DFT results

Compound; Symmetry; Case; Theory; Remark; Result; experiment
Sc6Cr2InS3; C2/m; -; HSE06; not the ground state; formation energy -1.01 eV/atom; -
Ga2Te3; I41md; +1.5% biaxial strain in the (001) plane; HSE06; -; calculated smallest direct gap 1.919 eV; -
mercury tin selenide HgSnSe; Cmme; -2% (001) biaxial strain; LDA; -; volume 24.0 Å³/atom; -
LaNPZn; R3m; -; r2SCAN; -; volume 19.8 Å³/atom; -
Ta2O5; Cmmm; -; r2SCAN; -; volume 13.8 Å³/atom; Ta2O5 (Pmmm): volume = 12.73 Å³/atom (diffraction)
Ge2S3SeSn2; R3m; -; r2SCAN; doubtful: it relaxed to a cell whose proportions differ from the given one's by over 8%; bulk modulus 27 GPa; -
La-Pt-Mg compound La2Pt2Mg; Immm; -; r2SCAN; -; bulk modulus 83 GPa; -
Y-Ni-In-Al compound Y3NiIn2Al3; P-62m; -; r2SCAN+rVV10; -; calculated band gap 0.00 eV; -